BiS3Sb, lead on the bismuth site in a sheet, sublattice concentration 1/4
functional: PBEsol
E_vac − E_F: 5.96 eV

ordered Hf0.5Zr0.5O2 (010) (Pmmn), 3.6 Å thick film
functional: PBE
average nearest-neighbor distance: 1.994 Å
separation of the film's two opposite outermost atomic planes: 1.919 Å
minimum distance between any two atoms: 1.990 Å

AlGaScTa (Pmm2)
functional: MACE-MPA-0 (machine-learned potential)
cell volume per atom: 17.3 Å³ per atom

Ge2PdPt (010) (Pmn21), 5.8 Å thick film
functional: PBE
surface energy σ: 1.23 J m-2

alpha-quartz O2Si (P3221)
functional: HSE06@PBE
calculated direct band gap: 7.970 eV
expt.: O2Si (P42/mnm): optical gap 8.75 eV (single crystal, 290 K, optical absorption threshold)

GaInO4Zn (11-20) (R3m), 8.4 Å thick film
functional: r²SCAN+rVV10
ionization energy: 6.25 eV

Co2NiSi6 (P-3m1), neutral Co interstitial, 36-atom cell
functional: PBE
max. displacement of host atoms: 0.104 Å

AlLaO3 (I4/mcm)
functional: PBE
heat of formation: -3.28 eV/atom
expt.: La2Al2O6 (R-3c): formation enthalpy -3588 kJ/mol, or -3.7185 eV/atom (298 K)